| crystal | space group | system | lab value | theory | result |
|---|---|---|---|---|---|
| TlSe-type InGaTe2 | - | (110) in-plane biaxial strain of +2%, no out-of-plane cell relaxation | - | HISS | computed energy band gap 0.47 eV |
| gupeiite (triiron silicide) | - | - | volume = 11.34 Å³/atom (diffraction) | LAK | atomic volume 11.9 Å³ per atom |
| monoclinic MgZnHfTiN4 | P2/m | biaxially strained by -1.2% in the (001) plane | - | PBEsol | atomic volume 10.2 Å³ per atom |
| tetragonal Hf2NbGe | P4/mmm | - | - | r2SCAN | phonon-limited in-plane resistivity ρab at room temperature 31.99 μΩ cm; c-axis electron-phonon resistivity at room temperature 47.89 μΩ cm; e-ph coupling constant 0.551; average distance an electron travels between collisions at room temperature 3.788 nm |
| Ag4TeS7 | P1 | +1.2% biaxial strain in the (001) plane | - | HSE06 | computed lowest direct band-gap energy E_dir 2.317 eV |
| KNaTl2I4 | P2/m | - | - | r2SCAN | atomic volume 41.7 Å³ per atom |
| AuAlS2 | P2/c | - | - | r2SCAN | hole conductivity effective mass (directional harmonic mean) 0.379 m₀ |
| 6H-cadmium diiodide | P3m1 | - | CdI2 (R-3m): volume = 35.47 Å³/atom (diffraction) | r2SCAN+rVV10 | atomic volume 35.9 Å³ per atom |
| orthorhombic Ca2Au | Cmce | -1% uniaxial deformation along [100] | - | r2SCAN+SOC | atomic volume 34.0 Å³ per atom |
| orthorhombic gallium orthovanadate (GaVO4) | Cmcm | - | - | r2SCAN | hole conductivity effective mass (directional harmonic mean) 1.797 m₀; max. Γ phonon freq. (computed cell) 970.4 cm^-1 |
| cubic Hf3ZrO8 | P-43m | - | - | HSE06 | computed energy band gap 5.98 eV |
| orthorhombic Nb4Ta4SiGe3 | Amm2 | - | - | HSE06 | formation energy -0.46 eV atom⁻¹ |